Calculated properties

- wurtzite gallium(III) nitride, +2.4% biaxial strain in the (11-20) plane: DFT (PBEsol) lattice constant a 3.229 Å, lattice constant c 5.308 Å, density 5.915 g/cm³, mean distance to the nearest neighbour 1.959 Å, shortest distance from Ga to its first shell of neighbours 1.959 Å, longest distance from Ga to its first shell of neighbours 1.986 Å; vs experimental value: unstrained GaN (wurtzite, P63mc): a = 3.189, c = 5.186 Å (298 K), density = 6.095 g/cm³ (300 K)
- Ba₃PbO in Pm3̄m, no. 221, on the lattice of Sr3PbO: DFT (PBEsol) bulk modulus 84 GPa
- GaSc3N4 in P-43m: revTPSS volume 14 Å³ per atom
- LaNbSe₄ in P4̄m2, no. 115, at 4.5 GPa: DFT (PBE) density of states within about 0.2 eV of the Fermi level 0.325 states/eV per atom
- NbMo₃Se₈ in Imm2, no. 44: rev-vdW-DF2 volume 21 Å³ per atom
- KFeVO₄ in Cmcm, no. 63: r2SCAN meta-GGA calculated gap between filled and empty bands at the mesh's k-points, which can be wider than the band gap (0 if under 0.1 eV) 1.00 eV
- MgCdSSe in P3m1, no. 156, +3.6% uniaxial strain along [11-20]: PBEsol+D3(BJ) hole mass (harmonic mean over directions) 0.462 m_e
- 2H-carborundum, +1% biaxial strain in the (0001) plane: EDIP (force field) volume 11 Å³ per atom; vs experimental value: unstrained SiC (P63mc): volume = 10.34 Å³/atom (diffraction)
- ordered Mo₀.₇₅W₀.₂₅S₂ in Pmm2, no. 25: HSE06@PBE calculated band gap 1.3 eV
- Ga6PAs2Sb3 in P3m1, on the lattice of In6PAs2Sb3: DFT (PBEsol) (remark: doubtful: the gap is so narrow that the bands may be crossed or inverted) calculated smallest direct gap 0.022 eV
- GeS in Fm-3m, on the lattice of GeSe: DFT (PBEsol) mean distance to the nearest neighbour 2.780 Å, mean distance from the S site to its 6 nearest neighbours 2.780 Å
- RbKCd2F6 in P4/mmm: DFT (PBEsol) density 4.538 g/cm³, mean distance to the nearest neighbour 2.375 Å, lattice constant a 4.393 Å, lattice constant c 8.785 Å, mean distance from the Cd site to its 6 nearest neighbours 2.197 Å